* monoclinic Cd₂MgBe₃Se₆ (C2): LDA volume 21.0 Å³/atom
* orthorhombic Mg₂ZnCaO₄ (Pmm2): PBEsol mean electronic relative permittivity 4.000, long-wavelength refractive index (mean over directions) 2.000
* orthorhombic AuTa (Pmmn): HSE06 density of states within about 0.2 eV of the Fermi level 0.385 states/eV per atom, mean Fermi velocity 5.302 10⁵ m/s
* hexagonal WGe₂ (P6₂22): r2SCAN volume 15.1 Å³/atom
* tetragonal AlPdMg₄ (I422): EAM (force field) lowest optical phonon at the zone centre (negative if imaginary) 83.48 cm⁻¹
* monoclinic ordered MgGe₂Te₀.₅SSe₁.₅ (Cm): PET-OMAD-S (machine-learned potential) elastic Debye temperature 263.1 K
* TiAgAl2 (Fm-3m): EAM (force field) volume 18.1 Å³/atom
* triclinic ordered Sr₂Mg₀.₅Zn₀.₅AlIn₂ (P1): LDA volume 26.0 Å³/atom
* orthorhombic WP, +3% biaxial strain in the (001) plane: vdW-DF3-opt2 volume 15.1 Å³/atom; vs measured: unstrained WP (Pnma): volume 14.39 Å³/atom (diffraction)
* tetragonal AgLaOSe (P4/nmm), +2% uniaxial strain along [001]: r2SCAN static dielectric constant 22.8
* rhombohedral TeO₃ (R3̄c), +0.8% uniaxial strain along [0001]: GW (G0W0@HSE06) calculated smallest direct gap 3.857 eV
* orthorhombic ordered Cd₀.₇₅Hg₀.₂₅Se₀.₂₅Te₀.₇₅ (Amm2): LDA formation energy -0.24 eV/atom